tetragonal Ta₂LaNaO₆ (P4/mmm, #123), -2% biaxial strain in the (110) plane | PBEsol | volume: 12.5 Å³/atom
monoclinic Ti₃ZrHf₂H₆ (Pm, #6), +1.2% uniaxial strain along [001] | SevenNet-0 (machine-learned potential) | volume: 11.4 Å³/atom
cuprite cuprous oxide | PBEsol | volume: 12.5 Å³/atom [experiment: volume = 12.97 Å³/atom (diffraction)]
monoclinic Cd₃Mg₂STe₄ (Cm, #8), -0.8% uniaxial strain along [010] | PET-MAD-S 1.6 (machine-learned potential) | volume: 32.1 Å³/atom
CuPt-ordered In₀.₅Ga₀.₅As (R3m, #160), -0.5% biaxial strain in the (0001) plane | PET-OMAD-S (machine-learned potential) | volume: 25.3 Å³/atom
demicheleite-(Cl) (bismuth sulfochloride), at 3 GPa | PBE+D3 | volume: 24.1 Å³/atom [experiment: BiSCl (Pnma) at ambient pressure: volume = 25.33 Å³/atom (diffraction)]
Sn3C2Ge (P3m1) | PET-OMat-S (machine-learned potential) | volume: 20.3 Å³/atom
hexagonal GaAs (gallium arsenide) (P6₃/mmc, #194) | SevenNet-0 (machine-learned potential) | volume: 19.8 Å³/atom [experiment: GaAs (F-43m): volume = 22.59 Å³/atom (diffraction)]
monoclinic MnPS₃ (manganese phosphorus trisulfide) (C2/m, #12), -3% uniaxial strain along [100] | rev-vdW-DF2 | volume: 19.6 Å³/atom
rhombohedral CoFeCr₂O₆ (R3, #146), +1% biaxial strain in the (11-20) plane | PBEsol | volume: 9.4 Å³/atom
cubic rhenium trioxide | r2SCAN | volume: 13.4 Å³/atom [experiment: volume = 13.02 Å³/atom (diffraction)]
hexagonal WS₃ (tungsten trisulfide) (P6/mmm, #191), at 6 GPa | GFN1-xTB (tight binding) | volume: 25.9 Å³/atom
rhombohedral ordered Ta₀.₈Nb₀.₂C (R3̄m, #166) | PET-OMat-S (machine-learned potential) | volume: 11.3 Å³/atom
Na2ReCl6 (Fm-3m) | PBEsol | volume: 24.3 Å³/atom
MnFePdNi5 (P4/mmm), -1.6% biaxial strain in the (100) plane | PBEsol | volume: 11.2 Å³/atom
orthorhombic platinum silicide (Pnma, #62) | PBEsol | volume: 14.9 Å³/atom [experiment: volume = 14.79 Å³/atom (diffraction)]